DFT results

r²SCAN predicts that NbP in I41md has a net moment of 0.0 μB/atom.

HSE (25% exact exchange, 33% in cubic BN) defect energies in mass action gives BAs, doped with 10^18.55 cm⁻³ Be, grown at 900 °C with anion share 1 a log10 of the holes per cm³ of 18.43 and a supersaturation of -0.203 eV.

r²SCAN predicts that the barium copper nickel nitride Ba2CuNiN2 in P21/m, No. 11 has a largest atomic moment of 0.51 μB, a magnetisation of 0.00 T and a lead of parallel spins over the best other order of -24 meV per magnetic atom.

r²SCAN predicts that SmNiGa2 in Cmmm has an energy of formation of -0.7 eV/atom.

r²SCAN gives the (111) facet of cubic Laves phase SrPd2 in Fd-3m, No. 227 (differently terminated) a surface energy of 1.1 J/m2.

r²SCAN+rVV10 predicts that defect chalcopyrite CdIn2Se4 in I-4 has a density of 5.46 g/cm³, an energy above competing phases of -25 meV/atom and a cohesive energy of 3.20 eV/atom. In experiments on it, the density is 5.54 g/cm³ (β).

r²SCAN gives LiAu(IO3)4 in P-1 an energy above competing phases of 16 meV/atom.

r²SCAN gives Heusler Co2ZrSn a volume of 15 Å³/atom. In the lab, it shows a volume of 15.13 Å³/atom (diffraction).

GGA-PBEsol gives Mo5SiSb2 in I4/mcm, No. 140 (compare: mixture) a volume in PBEsol of 16.04 Å³ per atom and a formation energy in PBEsol of 0.032 eV per atom.

r²SCAN+rVV10 predicts that Zn4SiTe6 in P-42m, No. 111 has a volume of 29 Å³/atom.

r²SCAN gives the Sc-Au-Ga compound ScAu2Ga in Fm-3m, No. 225 a density of 11.93 g/cm³, an energy above competing phases of 63 meV/atom, a cohesive energy of 4.06 eV/atom and a states at Fermi level of 0.41 per eV per atom.

DD-RSH-CAM with spin-orbit coupling predicts that ordered Cs0.5Li0.5Cl in P4/nmm, No. 129 has a calculated band gap of 8.7 eV.